Task: estimate the PBEsol result for ordered GaP0.5As0.5 (P2_13, no. 198) (lattice parameters set to In2PAs values).
Answer: computed band-gap energy 0.00 eV
Measurements on unstrained GaP0.5As0.5 (alloy, F-43m) find a band gap of 2.0 eV (300 K).

Task: estimate the PBE result for copper gallium tungsten oxide (CuGaW2O8) (P2, no. 3) (+1% (010) biaxial strain).
Answer: computed band-gap energy 0.52 eV

Task: estimate the PBEsol result for lithium cobalt manganese oxide (Li2CoMnO4) (I-4m2, no. 119).
Answer: computed band-gap energy 0.00 eV

Q: What does HSE06@PBE give for B4N3P (Cm)?
A: The computed band-gap energy is 2.17 eV.

Q: What does HSE06@PBE give for Al4P2AsSb (Pmm2) (at 6 GPa)?
A: The computed band-gap energy is 0.95 eV.

Task: estimate the r²SCAN+rVV10 result for PbSiP2 (P3m1, no. 156) (+0.8% (0001) biaxial strain).
Answer: computed band-gap energy 0.42 eV

Q: What does LDA+SOC give for In2B2N3As (P-6m2, no. 187)?
A: The computed band-gap energy is 0.00 eV.

Q: What does LDA give for hafnium titanium vanadium nitride (HfTi2V3N6) (C2/m, no. 12) (ε_[001] = +1%, uniaxial)?
A: The computed band-gap energy is 0.00 eV.

Q: What does PBE0@PBE give for indium aluminum oxide (InAlO3) (Imma, no. 74) (external pressure of 9 GPa)?
A: The computed band-gap energy is 4.59 eV.

Task: estimate the PW91 result for InAs (Fm-3m) (on the lattice of InSb).
Answer: computed band-gap energy 0.00 eV
In experiments on unstrained InAs (F-43m), the band gap is 0.35 eV (300 K).

Task: estimate the r2SCAN result for Pd4GeSi (Pmmn) (at 2 GPa).
Answer: computed band-gap energy 0.00 eV

Task: estimate the HSE06@PBE result for ordered Sn0.5Si0.5O2 (Pmn2_1, no. 31) (+1.5% (100) biaxial strain).
Answer: computed band-gap energy 3.65 eV

Task: estimate the HSE06@PBE result for NaCl-type barium sulphide (+1.5% biaxial (001) strain at constant perpendicular cell length).
Answer: computed band-gap energy 3.06 eV
Measurements on unstrained BaS (Fm-3m) find a band gap of 3.78 eV.

Q: What does PBE+D2 give for Ge3C (P6_3mc, no. 186)?
A: The computed band-gap energy is 0.00 eV.

Task: estimate the r2SCAN result for ordered Rb0.5K0.5MgF3 (Fm-3m, no. 225).
Answer: computed band-gap energy 8.33 eV

Q: What does HSE06@PBE give for ordered Cd0.75Zn0.25Te (Cm, no. 8) (-1.5% (001) biaxial strain)?
A: The computed band-gap energy is 1.45 eV.